Calculated properties

1. BaSrAuBi [F-43m]: r2SCAN+rVV10 rms displacement along one axis at 0 K (Ba) 0.042 Å, rms displacement along one axis at 0 K (Sr) 0.049 Å, rms displacement along one axis at 0 K (Au) 0.052 Å, rms displacement along one axis at 0 K (Bi) 0.038 Å
2. Mg<sub>4</sub>Te<sub>3</sub>S [Pmm2]: r2SCAN+rVV10 energy above hull 44 meV/atom, cohesive energy 3.38 eV/atom, density 3.51 g/cm³, formation energy with spin-orbit coupling -1.146 eV/atom
3. CaCu2S2 [P-3m1]: r²SCAN band gap's slope at 300 K -0.36 meV/K, band gap's zero point shift -104 meV, band gap's shift at 300 K -163 meV, band gap's change from 0 to 300 K -59 meV, mean electronic permittivity 7.40
4. LiSiBO4 [I-4], at 600 K: r²SCAN lattice thermal conductivity (a) 12 W/(m K), lattice thermal conductivity (b) 12 W/(m K), lattice thermal conductivity (c) 12 W/(m K)
5. C4H8Cl2NpO3 [C2/c]: r2SCAN+rVV10 and HSE06 strongest infrared line 974 cm-1, strongest infrared line's intensity 656 km/mol, total infrared intensity 2348 km/mol, highest polar longitudinal frequency 3139 cm-1
6. LaBiF<sub>6</sub> [Amm2]: HSE electronic permittivity 2.91, refractive index 1.71, birefringence 0.070, reflectance below the gap 0.068, electronic polarisability 10.3 Å³ per formula unit
7. CdZn3Se4 [P-43m], Zn 2p core level, reference: zinc, in space group 194: r²SCAN binding energy from the valence band top 1021.17 eV, binding energy shift -0.63 eV, initial state part of the shift -1.77 eV, screening part of the shift 1.14 eV
8. GaTaO<sub>4</sub> [Pnc2]: r²SCAN mean on site force constant (Ga) 239 N/m, mean on site force constant (Ta) 540 N/m, mean on site force constant (O) 246 N/m
9. Sb<sub>2</sub>O<sub>2</sub>(CO<sub>3</sub>) [Cm]: r2SCAN+rVV10 (remark: without LO-TO splitting) highest zone-center phonon 1500 cm⁻¹
10. LiInS2 [Pna21]: r²SCAN (remark: without LO-TO splitting) highest zone-center phonon 380 cm⁻¹; vs observed: highest zone-centre phonon 400.4 cm⁻¹ (single crystal, polarized infrared reflectivity fit)
11. CaZnFe(AsO4)2(O2) [P-1]: r2SCAN+U rms displacement at 298 K (Fe, a) 0.088 Å, rms displacement at 298 K (Fe, b) 0.073 Å, rms displacement at 298 K (Fe, c) 0.090 Å, rms displacement at 298 K (As, a) 0.076 Å, rms displacement at 298 K (As, b) 0.074 Å, rms displacement at 298 K (As, c) 0.078 Å
12. Ag<sub>2</sub>CdSnTe<sub>4</sub> [I-42m], electrons: HSE06 + SOC Seebeck coefficient at 600 K (doping 1e+18 per cm³) -286 μV/K, Seebeck coefficient at 600 K (doping 1e+19 per cm³) -167 μV/K, Seebeck coefficient at 600 K (doping 1e+20 per cm³) -104 μV/K
13. MgIn<sub>3</sub> [Pm-3m]: r²SCAN volume 24.3 Å³ per atom
14. ErScS3 [Pnma]: r²SCAN rms displacement along one axis at 0 K (Er) 0.038 Å, rms displacement along one axis at 0 K (Sc) 0.046 Å, rms displacement along one axis at 0 K (S) 0.052 Å
15. Mg<sub>2</sub>ZnRuO<sub>6</sub> [R3], 300 K: r²SCAN lattice thermal conductivity 2.9 W/(m K), isotopically pure lattice thermal conductivity 3.0 W/(m K), lattice thermal conductivity in 100 nm grains 2.3 W/(m K), lattice thermal diffusivity 0.96 mm²/s, isochoric heat capacity 3.06 MJ/(m³ K), heat capacity weighted anharmonic linewidth percent of frequency 2.9
16. MgFeGe<sub>2</sub>O<sub>6</sub> [C2/c]: r2SCAN+U highest phonon frequency 889 cm-1, highest longitudinal phonon frequency at gamma 878 cm-1, mean phonon frequency 397 cm-1, Debye temperature of the mean phonon frequency 762 K, widest phonon gap 72 cm-1, zero point energy 73.8 meV/atom
17. Ga<sub>2</sub>AlSb<sub>3</sub> [I-4m2], 300 K: r2SCAN+rVV10 frequency below which heat is carried (50%) 35 cm-1, frequency below which heat is carried (90%) 72 cm-1
18. stannite Cu2CdSnS4 [I-42m]: r²SCAN mean linear thermal expansion (1000 K) 10.6 ppm/K, mean linear thermal expansion (1300 K) 10.7 ppm/K
19. Na3AlP2 [Ibam]: r²SCAN electron Frohlich coupling 1.72, electron polaron binding 47 meV, electron polaron mass 0.69 m_e, mean longitudinal polar phonon 27 meV
20. aurostibite (AuSb<sub>2</sub>): r²SCAN zero point swelling 0.28 % of volume, volume at 300 K 25.71 Å³/atom, density at 300 K 9.48 g/cm³, static bulk modulus 81 GPa, bulk modulus at 0 K 80 GPa, bulk modulus at 300 K 77 GPa; vs observed: volume 24.60 Å³/atom (diffraction), density 9.91 g/cm³ (aurostibite, calculated from X-ray cell)
21. AuAsSe [Cm], at 300 K: r2SCAN+rVV10 (remark: metallic, and in good metals electrons carry most of the heat; the lattice part leaves out scattering by electrons, so may be too high) lattice thermal conductivity within one 100 nm grain (a) 1.1 W/(m K), lattice thermal conductivity within one 100 nm grain (b) 13 W/(m K), lattice thermal conductivity within one 100 nm grain (c) 5.0 W/(m K)
22. YGe<sub>3</sub> [Cmcm], 300 K: r²SCAN median speed (heat carriers along the best direction) 1.6 km/s, median lifetime (heat carriers along the best direction) 2.6 ps
23. CoHfF6 [R-3]: r2SCAN+U energy above hull 15 meV/atom, density 4.92 g/cm³, formation energy with spin-orbit coupling -3.427 eV/atom
24. Ca<sub>2</sub>N [R-3m]: r²SCAN highest phonon energy 59 meV
25. sulvanite-type Cu<sub>3</sub>VTe<sub>4</sub>: r2SCAN and r2SCAN+rVV10 electronic permittivity 10.7, ionic permittivity 0.77, refractive index 3.27, birefringence 0.000, reflectance below the gap 0.282, electronic polarisability 36.4 Å³ per formula unit
26. CsHoCdTe<sub>3</sub> [Cmcm], 300 K: r2SCAN+rVV10 frequency below which heat is carried (50%) 31 cm-1, frequency below which heat is carried (90%) 78 cm-1
27. Lu(OH)2Cl [P21/m]: r2SCAN+rVV10 and r2SCAN electron Frohlich coupling 3.32, electron polaron binding 164 meV, electron polaron mass 2.1 m_e, hole Frohlich coupling 4.58, hole polaron binding 231 meV, mean longitudinal polar phonon 47 meV
28. pyrite-type MgF<sub>2</sub>: r²SCAN highest phonon frequency 608 cm-1, highest longitudinal phonon frequency at gamma 608 cm-1, mean phonon frequency 321 cm-1, Debye temperature of the mean phonon frequency 616 K, widest phonon gap 0 cm-1, zero point energy 59.7 meV/atom; vs observed: MgF2 (tetragonal, P42/mnm): Debye temperature 535 K (single crystal)
29. SrSc2O4 [Pnma]: r²SCAN mean phonon frequency (Sr) 159 cm-1, mean phonon frequency (Sc) 281 cm-1, mean phonon frequency (O) 402 cm-1
30. La3OsO7 [Cmcm]: r²SCAN calculated least direct gap 1.27 eV, calculated band gap with spin-orbit coupling 0.89 eV
31. ZrTeSe<sub>4</sub> [P2/m], 300 K: r2SCAN+rVV10 median speed (heat carriers along the worst direction) 1.3 km/s, median lifetime (heat carriers along the worst direction) 51 ps
32. CuCoZrS4 [Imma], electrons: r2SCAN + SOC (remark: The undoped crystal's own electrons and holes change the coefficient by 10 μV/K or more up to 10¹⁸ per cm³ at 300 K, up to 10²⁰ at 600 K and up to 10²⁰ at 900 K, and the second set's often at heavier doping and lower temperature too. Those values hang on the gap, and on giving electrons and holes the same relaxation time. r2SCAN usually makes a gap too narrow) highest power factor over relaxation time (300 K) 16 ×10¹⁰ W/(m K² s), highest power factor over relaxation time (600 K) 46 ×10¹⁰ W/(m K² s), highest power factor over relaxation time (900 K) 62 ×10¹⁰ W/(m K² s)